## LuTaO4 (C2/m)
HSE06 results
lattice parameter a: 13.33 Å
cell length b: 3.948 Å
lattice parameter c: 7.034 Å

## 3R-GaSe, substitutional vanadium impurity at the selenium site (site 2 of 2), 1/14 substitution
r²SCAN+rVV10 results
lattice parameter a: 3.739 Å
lattice parameter c: 23.32 Å
mean distance between the dopant and its 3 nearest neighbours: 2.725 Å
ΔV/V (per-atom volumes): -4.043 %

## TiPdSi (Pnma)
r2SCAN results
lattice parameter a: 6.333 Å
cell length b: 3.770 Å
lattice parameter c: 7.388 Å
expt.: a = 6.324, b = 3.779, c = 7.394 Å (quoted from experiment, on the paper's own axes)

## Sr3Ga3Ge2TaO14 (P321, No. 150), substitutional iron impurity at the germanium site, 1/4 substitution
r2SCAN results
lattice parameter a: 8.442 Å
lattice parameter c: 5.085 Å
mean distance between the dopant and its 4 nearest neighbours: 1.779 Å
ΔV/V (per-atom volumes): 0.455 %

## Ca2SnGeTe4 (P2/m, No. 10), substitutional lead impurity at the tin site, 1/4 substitution
r2SCAN results
lattice parameter a: 7.731 Å
cell length b: 4.456 Å
lattice parameter c: 7.782 Å
mean distance between the dopant and its 6 nearest neighbours: 3.209 Å
ΔV/V (per-atom volumes): 0.496 %

## AuIn2 (Fm-3m), Cr substituting for Au, 1 in 8
r2SCAN results
lattice parameter a: 6.573 Å
mean distance between the dopant and its 8 nearest neighbours: 2.836 Å
ΔV/V (per-atom volumes): -0.036 %

## BaSrMn2O5 (P4/mmm, No. 123), substitutional nickel impurity at the manganese site, 1/8 substitution
r2SCAN results
remark: not the ground state
lattice parameter a: 3.896 Å
lattice parameter c: 7.765 Å
mean distance between the dopant and its 5 nearest neighbours: 2.023 Å
ΔV/V (per-atom volumes): -1.151 %

## 1T-PdTe2, substitutional iodine impurity at the tellurium site, 16.7% I doping
r2SCAN results
lattice parameter a: 4.067 Å
lattice parameter c: 5.471 Å
mean distance between the dopant and its 3 nearest neighbours: 2.841 Å
ΔV/V (per-atom volumes): 4.047 %

## RbMgAuTe2 (Cmme, No. 67)
HSE06 results
lattice parameter a: 6.893 Å
cell length b: 15.30 Å
lattice parameter c: 6.678 Å
crystal density: 5.298 g/cm3
nearest-neighbor distance averaged over all atoms: 2.895 Å
average distance from Mg to its 4 nearest neighbors: 2.830 Å

## SrFeGa4 (Pmma, No. 51)
r2SCAN results
lattice parameter a: 7.768 Å
cell length b: 3.973 Å
lattice parameter c: 7.407 Å

## Mg2GeSi2O8 (C2/m, No. 12)
HSE06 results
lattice parameter a: 12.22 Å
cell length b: 2.940 Å
lattice parameter c: 9.356 Å

## CaAu2Al (P63/mmc), Hf substituting for Ca, 1 in 8
r2SCAN results
lattice parameter a: 4.456 Å
lattice parameter c: 9.404 Å
mean distance between the dopant and its 8 nearest neighbours: 2.944 Å
ΔV/V (per-atom volumes): -2.756 %

## Ba2Lu2O5 (P4/mmm, No. 123), substitutional nitrogen impurity at the oxygen site (6-fold site), 1/20 substitution
r2SCAN results
lattice parameter a: 4.304 Å
lattice parameter c: 8.372 Å
mean distance between the dopant and its 2 nearest neighbours: 2.105 Å
ΔV/V (per-atom volumes): 0.376 %

## NaRuF6 (R-3), Rh substituting for Ru, 1 in 4
PBEsol results
lattice parameter a: 5.637 Å
lattice parameter c: 14.51 Å
mean distance between the dopant and its 6 nearest neighbours: 1.873 Å
ΔV/V (per-atom volumes): -0.504 %

## YFeCo3B (P6/mmm, No. 191), substitutional carbon impurity at the boron site, 1/6 substitution
r2SCAN results
lattice parameter a: 5.041 Å
lattice parameter c: 6.736 Å
mean distance between the dopant and its 6 nearest neighbours: 1.991 Å
ΔV/V (per-atom volumes): -0.492 %

## 3R-LaCuO2, substitutional cadmium impurity at the lanthanum site, 1/8 substitution
r2SCAN results
lattice parameter a: 3.814 Å
lattice parameter c: 16.95 Å
mean distance between the dopant and its 6 nearest neighbours: 2.404 Å
ΔV/V (per-atom volumes): -1.653 %

## TaW6Al (P4/mmm, No. 123)
r2SCAN results
lattice parameter a: 4.484 Å
lattice parameter c: 6.363 Å

## CaWO4 (I41/a), Hf substituting for Ca, 25% Hf
r2SCAN results
lattice parameter a: 5.131 Å
mean distance between the dopant and its 8 nearest neighbours: 2.210 Å

## CdI2-type SiS2 (P-3m1, No. 164), substitutional selenium impurity at the silicon site, 1/9 substitution
r²SCAN+D3(BJ) results
lattice parameter a: 3.302 Å
lattice parameter c: 5.857 Å
mean distance between the dopant and its 6 nearest neighbours: 2.447 Å
ΔV/V (per-atom volumes): 2.166 %

## Ir3Co5 (I4/mmm, No. 139), substitutional copper impurity at the cobalt site (next to 8 Co and 4 Ir), 1/20 substitution
r2SCAN results
lattice parameter a: 5.269 Å
lattice parameter c: 7.224 Å
mean distance between the dopant and its 12 nearest neighbours: 2.636 Å
ΔV/V (per-atom volumes): 0.195 %

## Ga6N2P3As (P3m1, No. 156), substitutional tellurium impurity at the arsenic site, 1/4 substitution
r2SCAN results
lattice parameter a: 3.694 Å
lattice parameter c: 18.12 Å
mean distance between the dopant and its 4 nearest neighbours: 2.587 Å
ΔV/V (per-atom volumes): 1.742 %

## α-Mg2C3, substitutional tantalum impurity at the magnesium site, 1/16 substitution
r2SCAN results
lattice parameter a: 5.275 Å
cell length b: 6.438 Å
lattice parameter c: 3.688 Å
mean distance between the dopant and its 5 nearest neighbours: 2.159 Å
ΔV/V (per-atom volumes): -0.024 %

## NbAu2 (P6/mmm), Bi substituting for Nb, 1 in 9
r2SCAN results
lattice parameter a: 4.700 Å
lattice parameter c: 2.768 Å
mean distance between the dopant and its 14 nearest neighbours: 3.055 Å
ΔV/V (per-atom volumes): 2.594 %

## YAgPd6O8 (Pm-3, No. 200)
r2SCAN results
lattice parameter a: 5.776 Å

## Sr2ZrTiO6 (C2/m)
r2SCAN results
lattice parameter a: 9.801 Å
cell length b: 5.670 Å
lattice parameter c: 5.700 Å

## Pd3PtGe2 (C2/c)
r2SCAN results
lattice parameter a: 7.672 Å
cell length b: 12.80 Å
lattice parameter c: 5.417 Å
crystal density: 11.63 g/cm3
nearest-neighbor distance averaged over all atoms: 2.443 Å
conventional unit-cell parameter β: 134.9 deg

## MnCo3Al2 (P4/mmm, No. 123)
PBEsol results
lattice parameter a: 2.825 Å
lattice parameter c: 8.432 Å
crystal density: 7.051 g/cm3
nearest-neighbor distance averaged over all atoms: 2.435 Å
closest atom–atom distance: 2.417 Å

## In4TeSe2S (Pm, No. 6)
r²SCAN+D3(BJ) results
lattice parameter a: 7.020 Å
cell length b: 4.065 Å
lattice parameter c: 17.10 Å

## ScInS3, substitutional zirconium impurity at the scandium site in a sheet, 1/4 substitution
r2SCAN results
lattice parameter a: 3.842 Å
cell length b: 6.569 Å
thickness d from the bottommost to the topmost atom: 7.155 Å
mean distance between the dopant and its 6 nearest neighbours: 2.595 Å
relative change in area per atom: 0.831 %

## Y5NiSe4 (I4/m, No. 87), substitutional carbon impurity at the selenium site, 1/12 substitution
r2SCAN results
lattice parameter a: 9.000 Å
lattice parameter c: 5.756 Å
mean distance between the dopant and its 6 nearest neighbours: 2.576 Å
ΔV/V (per-atom volumes): -2.347 %

## A15 V3Ge, substitutional ruthenium impurity at the germanium site, 1/8 substitution
r2SCAN results
lattice parameter a: 4.733 Å
mean distance between the dopant and its 12 nearest neighbours: 2.650 Å
ΔV/V (per-atom volumes): -0.160 %

## V2Pd9Ni (P4/mmm, No. 123), substitutional platinum impurity at the palladium site (site 2 of 4), 1/36 substitution
r2SCAN results
lattice parameter a: 3.858 Å
lattice parameter c: 11.62 Å
mean distance between the dopant and its 12 nearest neighbours: 2.746 Å
ΔV/V (per-atom volumes): 0.023 %